Computed values

We ran PBEsol on Zn5SSe4 (space group R3m) and found that its volume is 21.7 Å³/atom.
We ran LDA on K2TaF4Cl2 (space group P4/mmm) (remark: doubtful: it relaxed to a cell whose proportions differ from the given one's by over 8%) and found that its volume is 19.5 Å³/atom.
We ran r2SCAN on ordered InP$_{0.6}$Sb$_{0.4}$ (space group No. 160) and found that its volume is 29.4 Å³/atom.
We ran PBEsol on BaYMn$_2$O$_5$ (space group No. 123) (FM state) and found that its volume is 12.3 Å³/atom. Experiment gives BaYMn2O5 (P4/nmm) a volume of 13.08 Å³/atom (diffraction).
When 14H-SiC (under biaxial strain of -1.6% in the (0001) plane) is calculated with GFN1-xTB (tight binding), the volume is 11.0 Å³/atom. When unstrained SiC (P3m1) is measured, the volume is 10.35 Å³/atom (diffraction).
When hcp Au (under biaxial strain of +0.5% in the (11$\bar{2}$0) plane) is calculated with optB88-vdW, the volume is 18.5 Å³/atom. Experimentally, unstrained Au (P63/mmc) has a volume of 17.77 Å³/atom (diffraction).
When BaHg2Si2Se7 (space group Pc) (+3% biaxial strain in the (001) plane) is calculated with PET-MAD-S 1.6 (machine-learned potential), the volume is 31.6 Å³/atom.
We ran MACE-MPA-0 (machine-learned potential) on Na2Li2OS (space group R3m) and found that its volume is 16.0 Å³/atom.
We ran PBE on Na$_2$GaAlO$_4$ (space group No. 10) (P = 7.5 GPa) and found that its volume is 9.7 Å³/atom.
When TaNb5N6 (space group P-6m2) (at 10 GPa) is calculated with SevenNet-0 (machine-learned potential), the volume is 10.6 Å³/atom.
We ran BLYP on Li$_2$TaNbO$_6$ (space group No. 107) (under biaxial strain of +1.5% in the (001) plane) and found that its volume is 13.3 Å³/atom.
We ran PBEsol on GaAl3N4 (space group Cm) and found that its volume is 10.7 Å³/atom.
When TiSiO$_4$ (space group No. 5) is calculated with rigid-ion Morse (force field), the volume is 18.2 Å³/atom.
When Sr$_2$SbVO$_6$ (space group No. 6) (+2% uniaxial deformation along [100]) is calculated with SevenNet-l3i5 (machine-learned potential), the volume is 16.3 Å³/atom.
We ran PBE on BTaSi$_2$ (space group No. 160) (P = 8 GPa) and found that its volume is 13.2 Å³/atom.
We ran PBE on Mo$_2$P$_3$F$_3$ (space group No. 65) (P = 1.5 GPa) and found that its volume is 20.3 Å³/atom.
We ran PBE on HfTi$_2$VO$_8$ (space group No. 47) (+2% uniaxial deformation along [001]) and found that its volume is 11.2 Å³/atom.
When Cd2ZnI6 (space group P-3m1) is calculated with PBE+D3(BJ), the volume is 34.2 Å³/atom.
We ran PBE on PtNiAlAs (space group No. 31) (under biaxial strain of -0.75% in the (001) plane) and found that its volume is 15.1 Å³/atom.
When CdHgAsCl (space group No. 156) (P = 0.5 GPa) is calculated with PBE, the volume is 31.2 Å³/atom.
When pyrophanite (MnTiO$_3$) (space group No. 148) is calculated with PBEsol (remark: not the ground state), the volume is 10.5 Å³/atom. As measured, it has a volume of 10.89 Å³/atom (diffraction).
We ran optB88-vdW on InNbS4 (space group R-3m) and found that its volume is 20.7 Å³/atom.
We ran PET-OMat-S (machine-learned potential) on TiSnO$_4$ (space group No. 30) and found that its volume is 11.5 Å³/atom.
When ordered ZnSe$_{0.5}$Te$_{0.5}$ (space group No. 160) (-2% uniaxial deformation along [0001]) is calculated with Stillinger-Weber (force field), the volume is 25.4 Å³/atom.
When Ir2PtNiSi4 (space group Pm) (-3% biaxial strain in the (001) plane) is calculated with PET-OMat-S (machine-learned potential), the volume is 13.9 Å³/atom.
When CaZrC$_4$ (space group No. 2) (under biaxial strain of +3.6% in the (001) plane) is calculated with MACE-MPA-0 (machine-learned potential), the volume is 13.4 Å³/atom.
We ran PBE on ordered In$_{0.25}$Al$_{0.75}$P (space group No. 160) and found that its volume is 22.2 Å³/atom.
We ran PBE on ordered Hf$_{0.5}$Zr$_{0.5}$O$_2$ (space group No. 7) (-0.5% uniaxial deformation along [100]) and found that its volume is 11.9 Å³/atom.
We ran PET-MAD-S 1.6 (machine-learned potential) on TaWPt$_2$Te$_8$ (space group No. 10) and found that its volume is 27.5 Å³/atom.
When ZnAl$_2$O$_4$ spinel (space group No. 227) (under biaxial strain of +2.4% in the (001) plane) is calculated with r2SCAN, the volume is 9.6 Å³/atom. When unstrained ZnAl2O4 (Fd-3m) is measured, the volume is 9.46 Å³/atom (diffraction).
We ran MACE-MPA-0 (machine-learned potential) on TiMoAl$_6$ (space group No. 123) (+2% uniaxial deformation along [001]) and found that its volume is 15.2 Å³/atom.
When Sc$_2$GaY$_2$N$_5$ (space group No. 139) is calculated with PET-MAD-S 1.6 (machine-learned potential), the volume is 12.6 Å³/atom.